DFT results

VB3 [R-3m], +0.8% uniaxial strain along [1-100] by PET-MAD-S 1.6 (machine-learned potential) → volume 7.8 Å³ per atom
ZrAs2O6F2 [P-3m1] by rev-vdW-DF2 → volume 15.1 Å³ per atom
MoRu2Co [Pmm2] by PBEsol → volume 13.0 Å³ per atom
trigonal Ba$_{3}$MgTa$_{2}$Se$_{9}$ [P$\bar{3}$m1, No. 164] by MACE-MPA-0 (machine-learned potential) → volume 27.5 Å³ per atom
cubic MgAuSb [F$\bar{4}$3m, No. 216], under biaxial strain of -2% in the (001) plane by PET-OMAD-S (machine-learned potential) → volume 22.1 Å³ per atom
orthorhombic Ti$_{3}$Ni$_{4}$Ge$_{2}$Si$_{2}$ [Immm, No. 71], under biaxial strain of -2% in the (001) plane by PBEsol → volume 12.7 Å³ per atom
triclinic C$_{6}$H$_{8}$Cl$_{6}$Cu$_{2}$N$_{4}$ [P$\bar{1}$, No. 2], under biaxial strain of -0.8% in the (001) plane by r²SCAN+D3(BJ) (remark: not the ground state) → volume 12.6 Å³ per atom [experiment: unstrained C6H8Cl6Cu2N4 (P-1): volume = 13.16 Å³/atom (293 K, diffraction)]
CuPt-ordered In$_{2}$AsSb by PET-OMat-S (machine-learned potential) → volume 33.1 Å³ per atom
orthorhombic Hf$_{2}$SnGeO$_{8}$ [Imm2, No. 44] by PBEsol → volume 11.6 Å³ per atom
CoPtAg2Al4 [P4mm] by SevenNet-l3i5 (machine-learned potential) → volume 14.9 Å³ per atom
Hf2OCl5 [I4/mmm], -1% biaxial strain in the (001) plane by PBEsol → volume 26.4 Å³ per atom
CuGaO2 [Pna21], -2.4% uniaxial strain along [001] by PET-OMat-S (machine-learned potential) → volume 12.2 Å³ per atom [experiment: unstrained CuGaO2 (Pna21): volume = 11.90 Å³/atom (293 K, diffraction)]